PET-OMat-S (machine-learned potential) run on rhombohedral RuCu4 (R-3m) finished: formation energy per atom = 0.1 eV per atom
LDA run on trigonal LaYS3 (P3m1), uniaxial strain ε = +0.5% along [11-20] finished: average volume per atom = 24 Å^3/atom
revTPSS run on cubic ordered Si0.5Sn0.5 (Fm-3m) (remark: doubtful: it includes the strain energy of another functional's geometry) finished: formation energy per atom = 0.3 eV per atom
GLLB-SC run on orthorhombic BaPbSn2O6 (Amm2), biaxially strained by -4.5% in the (100) plane, cell otherwise fixed finished: theoretical direct band gap = 4.913 eV
PBE run on monoclinic GeSiN2O (Cm) (remark: doubtful) finished: minimum distance from Ge to its nearest neighbors = 1.790 Å
r2SCAN run on RbYHf2O6 (P4/mmm) (remark: doubtful: it includes the strain energy of another functional's geometry) finished: formation energy per atom = -3.5 eV per atom
rSCAN run on YSc4AlN6 (Cm) finished: conduction-band effective mass = 0.25 m₀
MACE-MPA-0 (machine-learned potential) run on Li4Ag2ZnSi (R3m) finished: bulk modulus B0 = 49 GPa
PBE run on BaMg2PAs (P4mm) finished: formation energy per atom = -0.9 eV per atom
r2SCAN run on MoSSe, freestanding sheet (remark: doubtful) finished: E_vac − E_VBM = 6.2 eV
PBEsol+D3(BJ) run on rhombohedral ordered In0.5Ga0.5S (R3m) finished: hole effective mass (harmonic mean over directions) = 0.269 m₀
optB88-vdW run on epsilon-InSe (P-6m2) finished: average volume per atom = 31 Å^3/atom
PBE run on orthorhombic Cr2Fe2Ni (Fmm2) finished: electronic DOS g(EF) = 0.906 states/eV per atom, near-EF spin polarization = -3.60 %, maximum local spin moment = 2.447 Bohr magnetons
revTPSS run on MgCd2ZnO4 (Pm), +1.6% biaxial strain in the (100) plane finished: hole effective mass (harmonic mean over directions) = 0.369 m₀
PBE run on tetragonal EuGa3Al (I4mm), uniaxial strain ε = +2.4% along [001] finished: theoretical band-gap energy = 0.0 eV
PBEsol run on trigonal Ti2TaWN4 (P3m1), biaxially strained by -3% in the (0001) plane finished: N(E) within ~0.2 eV of EF = 0.378 states/eV per atom, energy difference ΔE with respect to the unstrained lattice = 46.22 meV/atom, mean in-plane stress σ∥ (positive = tensile) = -25.87 GPa
PBEsol run on α-quartz SiO2 (P3221), biaxially strained by +2% in the (0001) plane finished: lowest Γ-point phonon frequency excluding acoustic modes (imaginary reported as negative) = 107.3 cm⁻¹
PBE run on tetragonal Co4Al3Fe (P4/mmm) finished: N(E) within ~0.2 eV of EF = 0.388 states/eV per atom, near-EF spin polarization = 53.74 %, maximum local spin moment = 2.791 Bohr magnetons
PBE+D3 run on wurtzite ZnS (remark: without LO-TO splitting) finished: ω_max(Γ) = 342 cm⁻¹; vs measured: ZnS (F-43m): highest zone-centre phonon 277 cm⁻¹ (Raman scattering at room temperature)
GW (G0W0 from PBE) run on m-HfO2, biaxially strained by +3% in the (100) plane finished: theoretical direct band gap = 5.668 eV; vs measured: unstrained HfO2 (monoclinic, P21/c): smallest direct gap 5.61 eV (powder, 300 K, diffuse reflectance)
r2SCAN run on orthorhombic InGa2As3 (Imm2) finished: average volume per atom = 25 Å^3/atom
RPBE run on antiperovskite Co3ZnN, spin-restricted finished: N(E) within ~0.4 eV of EF = 1.242 states/eV per atom
PBE run on HfPtSn (F-43m) finished: conduction-band effective mass = 0.76 m₀
PBE run on GeSi2 (P3m1), -2% uniaxial strain along [0001] finished: energy difference ΔE with respect to the unstrained lattice = 4.474 meV/atom, longitudinal stress in uniaxial tension (+) or compression (−) = -3.303 GPa